* ordered Mo0.5W0.5InO4 in P-1, no. 2: PBEsol (remark: doubtful) cell volume per atom 12.1 Å³ per atom
* Fe2PdMn2Co4 in C2/m, no. 12: PBEsol (remark: doubtful) cell volume per atom 10.9 Å³ per atom
* Sr3Pd3GaSn2 in Amm2: HSE06 cell volume per atom 24.0 Å³ per atom
* SrScAgTe3 in P2_1/m, no. 11: r2SCAN cell volume per atom 30.0 Å³ per atom
* Sc2MoSi2 in P4/mbm, no. 127: PBEsol cell volume per atom 16.7 Å³ per atom
* Rb3K2CuAs2 in R-3m, no. 166: PBEsol cell volume per atom 31.9 Å³ per atom
* In2Al3GaP4As2 in C2: HSE06 cell volume per atom 22.9 Å³ per atom
* Co6Ge2Si in P-62m, no. 189: optPBE-vdW cell volume per atom 11.6 Å³ per atom
* NbC2 in P6_3/mmc, no. 194: HISS cell volume per atom 8.9 Å³ per atom
* Zn3CdHgSeTe4 in Pm: PBEsol cell volume per atom 29.1 Å³ per atom
* B1 SrTe: rev-vdW-DF2 cell volume per atom 37.4 Å³ per atom
* ordered Hf0.5Zr2.5GaO in Amm2, no. 38: SevenNet-l3i5 (machine-learned potential) cell volume per atom 17.5 Å³ per atom
* MgBi2 in C2/m: LDA cell volume per atom 27.8 Å³ per atom
* ordered CdSe0.2Te0.8 in Imm2, no. 44: PET-OMat-S (machine-learned potential) cell volume per atom 35.0 Å³ per atom
* YMn2PN in Cmcm, no. 63: PBEsol (remark: doubtful: it relaxed to a cell whose proportions differ from the given one's by over 8%) cell volume per atom 12.3 Å³ per atom
* RbTl2Tb3S6 in C2/m, no. 12: PBEsol cell volume per atom 25.6 Å³ per atom
* Ti6CON in P4_2nm, no. 102: r2SCAN cell volume per atom 12.5 Å³ per atom
* ScPt4In3 in C2/m, no. 12: r2SCAN cell volume per atom 18.1 Å³ per atom
* K2HfH2F4 in Amm2: LDA cell volume per atom 12.1 Å³ per atom
* Pb5SnS6 in C2/m: r2SCAN cell volume per atom 26.3 Å³ per atom
* InTe in Pnnm, no. 58: rMS-RPBEl cell volume per atom 30.0 Å³ per atom; vs measured: InTe (Fm-3m): volume 29.22 Å³/atom (diffraction)
* LaYNiCu in F-43m, no. 216: r2SCAN cell volume per atom 21.6 Å³ per atom
* Ba3La3YO9 in R3: PBEsol cell volume per atom 18.7 Å³ per atom
* Pb2SnSSe2 in Imm2: HSE06 cell volume per atom 27.8 Å³ per atom